Simulation summary

| Compound | Symmetry | Case | experiment | Functional | Remark | Result |
|---|---|---|---|---|---|---|
| TiPd4 | I4/m | on the lattice of TiCu4 | - | DFT (PBEsol) | - | computed E_gap 0.0 eV |
| monoclinic ZrW2S5Se | Cm, no. 8 | at p = 6 GPa | - | r2SCAN+rVV10 | - | largest Zr–ligand distance in the first coordination shell 2.627 Å; relative volume change -10.08 % |
| hexagonal HfZr2RuN4 | P-6m2, no. 187 | same cell size and shape as HfZr2TiN4 | - | r2SCAN+SOC | - | density of electronic states g(E) within roughly 0.2 eV on either side of the Fermi level 0.459 states/eV per atom |
| rhombohedral Sc6YInO12 | R-3, no. 148 | same cell size and shape as Sc6YGaO12 | - | HSEsol | - | minimum optical phonon frequency ω_min at the Γ point (imaginary modes negative) 109.4 cm-1 |
| TiAuGa | F-43m | - | - | hybrid DFT (HSE06) | - | ΔEf -0.4 eV atom⁻¹ |
| rhombohedral carbonyl sulphide (COS) | R3m, no. 160 | at p = 3 GPa | COS (R3m): highest zone-centre phonon 2004 cm⁻¹ (film, 65 K, infrared transmission at normal incidence) | DFT-LDA | without LO-TO splitting | ω_max(Γ) 2028 cm-1 |
| trigonal Hf2V4CN5 | P3m1, no. 156 | - | - | vdW-DF-cx | - | density of electronic states g(E) within roughly 0.4 eV on either side of the Fermi level 0.641 states/eV per atom |
| rhombohedral ZnSiS3 | R-3, no. 148 | - | - | r2SCAN+D3(BJ)-ATM | - | hole conductivity effective mass (directional harmonic mean) 0.587 m₀ |
| monoclinic CaNi3ZnAl | P2/m, no. 10 | -1% uniaxial deformation along [100] | - | PET-OMat-S (machine-learned potential) | - | minimum optical phonon frequency ω_min at the Γ point (imaginary modes negative) 119.2 cm-1 |
| orthorhombic Pb2HfSnO6 | Imm2, no. 44 | same cell size and shape as Pb2HfTiO6 | - | RS-DDH+SOC | - | computed Eg (direct) 2.961 eV |
| tetragonal BeCd3Se4 | I-42m, no. 121 | - | - | DFT-LDA | - | computed E_gap 0.9 eV |
| WAs2 | C2/m | - | - | optB86b-vdW | - | density of electronic states g(E) within roughly 0.2 eV on either side of the Fermi level 0.386 states/eV per atom |
| hexagonal MgAg3B | P63/mmc, no. 194 | - | - | optB86b-vdW | - | V/N 16 Å³/atom |
| orthorhombic Ti6Cd2Cu | Fmmm, no. 69 | +0.75% uniaxial deformation along [010] | - | hybrid DFT (HSE06) | - | V/N 17 Å³/atom |
| tetragonal Pb6SnSe7 | I4/mmm, no. 139 | - | - | DFT (r2SCAN) | - | ΔEf -0.6 eV atom⁻¹ |
| tetragonal Nb2As | I4/mmm, no. 139 | - | - | DFT (PBEsol) | - | V/N 17 Å³/atom |